At the PBEsol level, MoSi2-type Hf2Cu shows an atomic volume of 18 Å³/atom. As measured, it has a volume of 18.64 Å³/atom (diffraction).
According to LDA, C15 NaPt2 has an atomic volume of 17 Å³/atom. In experiments on it, the volume is 17.45 Å³/atom (diffraction).
According to GFN1-xTB (tight binding), Be2TeSe (P-4m2) has an atomic volume of 19 Å³/atom.
At the SevenNet-0 (machine-learned potential) level, CuBaAs (P-6m2) shows an atomic volume of 26 Å³/atom.
At the PBE level, AlB2-type NbB2 (P6/mmm) shows an atomic volume of 9 Å³/atom.
At the r²SCAN level, body-centered tetragonal indium shows an atomic volume of 26 Å³/atom. As measured, it has a volume of 26.14 Å³/atom (diffraction).
According to PET-OMat-S (machine-learned potential), In3Sn (I4/mmm) has an atomic volume of 28 Å³/atom.
According to PET-OMAD-S (machine-learned potential), AlB2-type zirconium diboride (at 7.5 GPa) has an atomic volume of 10 Å³/atom. Experiment gives ZrB2 (P6/mmm) at ambient pressure a volume of 10.18 Å³/atom (diffraction).
According to PBEsol, hexagonal Li3P (P63/mmc) (+2% biaxial strain in the (11-20) plane) (remark: doubtful) has an atomic volume of 15 Å³/atom. Measurements on unstrained Li3P (P63/mmc) find a volume of 14.63 Å³/atom (167 K, diffraction).
At the LAK level, zinc-blende cadmium telluride (-1% biaxial strain in the (001) plane) shows an atomic volume of 37 Å³/atom. In the lab, unstrained CdTe (F-43m) shows a volume of 34.01 Å³/atom (diffraction).
According to Stillinger-Weber (force field), ordered ZnSe0.5Te0.5 (P-4m2) has an atomic volume of 26 Å³/atom.
According to PET-OMAD-S (machine-learned potential), zinc-blende aluminum phosphide (at 3 GPa) has an atomic volume of 20 Å³/atom.
At the PET-OMat-S (machine-learned potential) level, lead (Im-3m) shows an atomic volume of 32 Å³/atom. In the lab, Pb (Fm-3m) shows a volume of 30.33 Å³/atom (diffraction).
According to GFN1-xTB (tight binding), zinc-blende aluminum arsenide has an atomic volume of 22 Å³/atom. Experimentally, it has a volume of 22.67 Å³/atom (diffraction).
According to r²SCAN, Ag2Ga3 (P-3m1) has an atomic volume of 19 Å³/atom.
According to LDA, MoAl5 (P6322) has an atomic volume of 15 Å³/atom. Experimentally, it has a volume of 15.43 Å³/atom (diffraction).
At the PBEsol level, YLiGe (P63mc) shows an atomic volume of 19 Å³/atom.
At the PBEsol level, ZrMoN2 (P-6m2) shows an atomic volume of 11 Å³/atom.
According to MEAM (force field), w-aluminum nitride (+2.4% uniaxial strain along [1-100]) has an atomic volume of 10 Å³/atom. As measured, unstrained AlN (P63mc) has a volume of 10.43 Å³/atom (diffraction).
According to PET-OMAD-S (machine-learned potential), HgCdSe2 (R3m) has an atomic volume of 28 Å³/atom.
According to GFN1-xTB (tight binding), wurtzite boron phosphide (+1% biaxial strain in the (0001) plane) has an atomic volume of 12 Å³/atom. Experimentally, unstrained BP (F-43m) has a volume of 11.77 Å³/atom (diffraction).
According to PBE, fluorite-type AuGa2 has an atomic volume of 20 Å³/atom. When AuGa2 (Fm-3m) is measured, the volume is 18.57 Å³/atom (diffraction).
At the PET-MAD-S 1.6 (machine-learned potential) level, antifluorite Li2S (Fm-3m) shows an atomic volume of 15 Å³/atom. When it is measured, the volume is 15.62 Å³/atom (diffraction).
According to r²SCAN, cubic boron arsenide (at 5 GPa) has an atomic volume of 13 Å³/atom. In experiments on BAs (F-43m) at ambient pressure, the volume is 13.63 Å³/atom (diffraction).